Q: What does DFT-r2SCAN give for tetragonal NiAgIn₄ [P4/mmm]?
A: The unit-cell parameter a is 4.419 Å, the length of lattice vector c is 6.642 Å, the density ρ is 8.013 g/cm^3, the average nearest-neighbor distance is 2.706 Å, the minimum first-shell coordination distance d_min of Ni is 2.676 Å and the first-shell Ni bond distance (max.) is 2.676 Å.

Task: estimate the DFT-r2SCAN result for cubic perovskite BaFeO₃ (+2.4% equibiaxial strain in (111)).
Answer: unit-cell parameter a 3.989 Å, density ρ 6.317 g/cm^3, average nearest-neighbor distance 2.153 Å, minimum first-shell coordination distance d_min of Fe 1.994 Å, first-shell Fe bond distance (max.) 1.994 Å and strain along the (111) plane normal -1.087 %
When unstrained BaFeO3 (cubic perovskite, Pm-3m) is measured, a = 3.97 Å (powder). When unstrained BaFeO3 (perovskite type) is measured, the density is 6.303 g/cm³ (X-ray cell volume).

Task: estimate the DFT-HSE06 result for monoclinic ScO₂ [C2/m] (+3% axial strain in the [100] direction).
Answer: unit-cell parameter a 6.749 Å, unit cell dimension b 3.333 Å, length of lattice vector c 5.682 Å, density ρ 4.016 g/cm^3, average nearest-neighbor distance 1.871 Å and minimum first-shell coordination distance d_min of O 1.427 Å

Q: What does DFT-HSE06 give for triclinic Ag₂InGaSeTe₃ [P1]?
A: The unit-cell parameter a is 6.336 Å, the unit cell dimension b is 6.397 Å, the length of lattice vector c is 7.551 Å, the density ρ is 5.772 g/cm^3, the average nearest-neighbor distance is 2.603 Å and the minimum first-shell coordination distance d_min of Ga is 2.448 Å.

Q: What does DFT-r2SCAN give for hexagonal TiPdAl [P6₃/mmc]?
A: The unit-cell parameter a is 4.453 Å, the length of lattice vector c is 5.313 Å, the density ρ is 6.596 g/cm^3 and the average nearest-neighbor distance is 2.600 Å.

Task: estimate the DFT-HSE06 result for chalcopyrite MgGeP₂.
Answer: unit-cell parameter a 5.762 Å, length of lattice vector c 10.62 Å, density ρ 2.994 g/cm^3, average nearest-neighbor distance 2.383 Å, minimum first-shell coordination distance d_min of P 2.331 Å and first-shell P bond distance (max.) 2.540 Å
When MgGeP2 (sphalerite, F-43m) is measured, the density is 2.92 g/cm³ (298 K, X-ray).

Task: estimate the DFT-r2SCAN result for monoclinic K₂NaInI₄ [P2/m] (+0.75% axial strain in the [010] direction).
Answer: unit-cell parameter a 8.445 Å, unit cell dimension b 4.926 Å, length of lattice vector c 8.531 Å, density ρ 3.592 g/cm^3, average nearest-neighbor distance 3.406 Å and minimum first-shell coordination distance d_min of Na 3.332 Å

Task: estimate the DFT-r2SCAN result for SrCa2O3 [P-3m1].
Answer: unit-cell parameter a 3.484 Å, length of lattice vector c 8.556 Å, density ρ 3.985 g/cm^3, average nearest-neighbor distance 2.450 Å, minimum first-shell coordination distance d_min of O 2.433 Å and first-shell O bond distance (max.) 2.533 Å

Task: estimate the DFT-r2SCAN result for trigonal InAlPAs [P3m1] (-4.5% axial strain in the [1-100] direction).
Answer: unit-cell parameter a 3.967 Å, length of lattice vector c 6.751 Å, density ρ 4.336 g/cm^3, average nearest-neighbor distance 2.417 Å, minimum first-shell coordination distance d_min of Al 2.362 Å and first-shell Al bond distance (max.) 2.476 Å

Q: What does DFT-HSE06 give for hexagonal SiO₂ [P6₃22] (+0.8% axial strain in the [0001] direction)?
A: The unit-cell parameter a is 5.062 Å, the length of lattice vector c is 8.623 Å, the density ρ is 2.085 g/cm^3, the average nearest-neighbor distance is 1.608 Å, the minimum first-shell coordination distance d_min of O is 1.607 Å and the first-shell O bond distance (max.) is 1.609 Å.
In experiments on unstrained SiO2 (amorphous, fused quartz), the density is 2200 kg/m³ (298 K). In experiments on unstrained SiO2 (β-tridymite (intermediate), P6322), a = 5.01 Å.

Q: What does DFT-r2SCAN give for CaHfN2 [I-42d] (remark: doubtful: two programs disagree under PBEsol)?
A: The unit-cell parameter a is 5.428 Å and the length of lattice vector c is 8.912 Å.

Task: estimate the DFT-HSE06 result for trigonal Mg₅ZnS₂Te₄ [P3m1] (+1.2% equibiaxial strain in (0001)).
Answer: unit-cell parameter a 4.387 Å, length of lattice vector c 21.25 Å, density ρ 3.571 g/cm^3, average nearest-neighbor distance 2.600 Å, minimum first-shell coordination distance d_min of S 2.348 Å and first-shell S bond distance (max.) 2.605 Å

Q: What does DFT-r2SCAN give for Fe2Pd4CuPt [Cmmm] (at 4 GPa)?
A: The unit-cell parameter a is 5.452 Å, the unit cell dimension b is 7.377 Å, the length of lattice vector c is 5.479 Å, the density ρ is 12.00 g/cm^3, the average nearest-neighbor distance is 2.664 Å and the minimum first-shell coordination distance d_min of Pt is 2.686 Å.

Task: estimate the DFT-r2SCAN result for 3C-SiC [F-43m].
Answer: unit-cell parameter a 4.356 Å, density ρ 3.221 g/cm^3, average nearest-neighbor distance 1.886 Å, minimum first-shell coordination distance d_min of Si 1.886 Å and first-shell Si bond distance (max.) 1.886 Å
Measurements on it find a = 4.36 Å (3C, 298 K) and a density of 3.21 g/cm³ (3C).

Task: estimate the DFT-HSE06 result for trigonal CaVZnF₆ [P312] (+1.2% equibiaxial strain in (0001)).
Answer: unit-cell parameter a 5.415 Å, length of lattice vector c 4.796 Å, density ρ 3.687 g/cm^3, average nearest-neighbor distance 2.082 Å, minimum first-shell coordination distance d_min of Ca 2.300 Å and first-shell Ca bond distance (max.) 2.300 Å

Q: What does r2SCAN+rVV10 give for Sn2PtS3Se3 [Cm]?
A: The unit-cell parameter a is 19.11 Å, the unit cell dimension b is 3.703 Å, the length of lattice vector c is 5.902 Å, the density ρ is 6.087 g/cm^3, the average nearest-neighbor distance is 2.519 Å and the conventional unit-cell parameter β is 90.04 °.